monoclinic magnesium metasilicate (Cm)
functional: GGA-PBE
remark: doubtful
hole conductivity effective mass (directional harmonic mean): 1.573 mₑ

sapphire (alumina), at 10 GPa
functional: HSE06@PBE
theoretical E_g (direct): 8.474 eV
experimental value: Al2O3 (hR10, R-3c) at ambient pressure: band gap 8.7 eV (ceramic, >99% purity)

hexagonal Al2SeS (P-6m2)
functional: PBE+D4
bulk modulus B: 33 GPa

CsCl-type iron rhodium, -4.5% equibiaxial strain in (001)
functional: GGA-PBEsol
D(E) averaged from about 0.2 eV below to about 0.2 eV above E_F: 1.377 states/eV per atom
mean Fermi velocity ⟨v_F⟩: 2.939 10⁵ m/s
DOS spin polarization near E_F: -31.62 %
highest spin magnetic moment among all atomic sites: 3.052 Bohr magnetons
total energy per atom referenced to zero strain: 26.57 meV atom⁻¹
avg. in-plane stress (+ = tension): -2.608 GPa
experimental value: unstrained FeRh (CsCl type, Pm-3m): ordered moment 3.3 μB (for Fe, antiferromagnetic state, low temperature, near-equiatomic)

Be3MgS3Se (R3m)
functional: GGA-PBEsol
calculated density: 2.816 g/cm3
mean NN distance: 2.162 Å
lattice parameter a: 3.576 Å
c lattice constant: 36.18 Å
average Mg-site bond length (4 nearest neighbors): 2.432 Å

monoclinic MnFeB8 (P2/m), -1% [001] uniaxial strain
functional: PET-OMat-S (machine-learned potential)
total energy per atom referenced to zero strain: 1.562 meV atom⁻¹
uniaxial normal stress (compression negative): -7.520 GPa

HfPbGe2 (P-4m2)
functional: GGA-PBEsol
mean Fermi velocity ⟨v_F⟩: 3.774 10⁵ m/s

hexagonal Fe6GaBi (P-6m2)
functional: LDA
magnetic moment per atom: 1.51 μ_B/atom

hexagonal Zr2AgC (P6_3/mmc)
functional: PET-OMat-S (machine-learned potential)
remark: without LO-TO splitting
ω_max(Γ): 535 cm^-1

monoclinic PtPdNi2Si4 (Pm)
functional: r2SCAN+rVV10
D(E) averaged from about 0.2 eV below to about 0.2 eV above E_F: 0.283 states/eV per atom

trigonal HfZrN2 (P-3m1), P-3m1 ordering, 12% unlike pairs
functional: MS2
D(E) averaged from about 0.4 eV below to about 0.4 eV above E_F: 0.260 states/eV per atom

tetragonal Ir2RhCoAl4 (P4/mmm)
functional: SevenNet-l3i5 (machine-learned potential)
G_VRH: 66.21 GPa
aggregate Young's modulus Y (VRH): 178.9 GPa
single-crystal elastic constant C11: 245.4 GPa
single-crystal elastic constant C12: 177.8 GPa
single-crystal elastic constant C13: 175.4 GPa
single-crystal elastic constant C33: 252.9 GPa

monoclinic Zr2TiVSi8 (P2)
functional: MACE-MPA-0 (machine-learned potential)
G_VRH: 88.51 GPa
aggregate Young's modulus Y (VRH): 221.6 GPa

TaWS2Se2 (P3m1), -2.4% biaxial strain in the (0001) plane
functional: PBE+D3(BJ)
lattice strain Δd/d_0 of the (0001) planes: 0.687 %

trigonal Cu2InAlO4 (P-3m1)
functional: GGA-PBE
mean atomic volume: 12.2 A^3/atom

wurtzite beryllium telluride, -1.5% equibiaxial strain in (0001)
functional: GGA-PBE
lattice strain Δd/d_0 of the (0001) planes: 0.481 %

tetragonal Th2N2S (I4/mmm)
functional: r²SCAN
mean atomic volume: 19.8 A^3/atom

trigonal ScIn3N4 (P3m1)
functional: HSE06
theoretical VBM–CBM gap: 1.59 eV

monoclinic Pt4B3 (C2/c)
functional: GGA-PBEsol
D(E) averaged from about 0.4 eV below to about 0.4 eV above E_F: 0.229 states/eV per atom

Mg3Sb2 (P-3m1), on the lattice of Mg3Bi2
functional: PET-OMAD-S (machine-learned potential)
remark: without LO-TO splitting
ω_max(Γ): 227 cm^-1

rutile hafnium oxide (P4_2/mnm), +0.8% equibiaxial strain in (001)
functional: CHGNet 0.3.0 (machine-learned potential)
total energy per atom referenced to zero strain: 1.585 meV atom⁻¹
avg. in-plane stress (+ = tension): 2.607 GPa

tetragonal TlNaI2 (P4/mmm)
functional: GGA-PBEsol
remark: doubtful: the cell is unstable against strain in DFT
single-crystal elastic constant C11: 44.15 GPa
single-crystal elastic constant C12: 7.65 GPa
single-crystal elastic constant C13: 9.19 GPa
single-crystal elastic constant C33: 46.73 GPa
single-crystal elastic constant C44: -13.12 GPa

lead chloride, atomically thin sheet, uniaxial strain ε_xx = -0.5%, x ∥ shortest lattice vector
functional: GLLB-SC
theoretical E_g (direct): 5.971 eV

rock-salt gallium phosphide
functional: PET-MAD-S 1.6 (machine-learned potential)
mean atomic volume: 16.7 A^3/atom
experimental value: GaP (F-43m): volume 20.24 Å³/atom (diffraction)

trigonal In4Se3S (P3m1), +2% equibiaxial strain in (0001)
functional: GW (G₀W₀@PBE)
theoretical VBM–CBM gap: 0.45 eV

cubic ScAl3N4 (Pm-3m)
functional: GGA-PBE
calculated density: 4.024 g/cm3
mean NN distance: 2.109 Å
lattice parameter a: 4.218 Å
average Al-site bond length (6 nearest neighbors): 2.109 Å

monoclinic ScInAlN3 (C2/m)
functional: GGA-PBE
remark: doubtful: it includes the strain energy of another functional's geometry
formation energy: -0.76 eV/atom

cubic NiPt (Pm-3m), with the lattice vectors of NiHg
functional: GGA-PBEsol
D(E) averaged from about 0.2 eV below to about 0.2 eV above E_F: 1.789 states/eV per atom
DOS spin polarization near E_F: -58.05 %
highest spin magnetic moment among all atomic sites: 0.783 Bohr magnetons
experimental value: unstrained Ni0.5Pt0.5 (alloy, Fm-3m): ordered moment 0.28 μB (for Ni, magnetic diffuse neutron scattering)

SbVC2, atomically thin sheet, isotropic in-plane strain of +2.4%
functional: GGA-PBEsol
remark: doubtful
EA: 5.21 eV

orthorhombic Ge2SiC (Pmm2)
functional: GGA-PBE
lattice parameter a: 3.209 Å
cell parameter along the b axis: 3.810 Å
c lattice constant: 5.345 Å
calculated density: 4.709 g/cm3
mean NN distance: 2.081 Å
shortest Ge–neighbor distance in the first coordination shell: 2.128 Å

monoclinic NaLiMo2O4 (C2/m)
functional: GGA-PBEsol
shortest O–neighbor distance in the first coordination shell: 2.043 Å
maximum first-shell O–neighbour separation r_max: 2.398 Å

cubic Li2PdIn (F-43m)
functional: r²SCAN
D(E) averaged from about 0.2 eV below to about 0.2 eV above E_F: 0.354 states/eV per atom
mean Fermi velocity ⟨v_F⟩: 9.339 10⁵ m/s